DFT results

Within r2SCAN+rVV10, monoclinic Ra$_{2}$LaI$_{2}$Br$_{5}$ (space group P2$_{1}$/m) is found to have a D$_{calc}$ of 5.69 g/cc, an energy relative to competing phases of 51 meV per atom and an atomization energy per atom of 4.06 eV atom⁻¹.
When TiSnO3 (R-3) is measured, the band gap is 1.82 eV (powder, diffuse reflectance). Within DFT-HSE06, TiSnO3 (space group R-3) is found to have a calculated direct gap E$_{g}$^dir of 2.99 eV, a calculated band gap in the presence of spin-orbit coupling of 2.51 eV, a D$_{calc}$ of 4.17 g/cc and an energy relative to competing phases of 7 meV per atom.
Hg2BrCl (space group Pnma) was studied in DFT-r2SCAN, where its formation energy equals -0.61 eV atom⁻¹.
Within r2SCAN+U, trigonal potassium nickel(IV) periodate (space group P312) is found to have a formation energy of -0.87 eV atom⁻¹.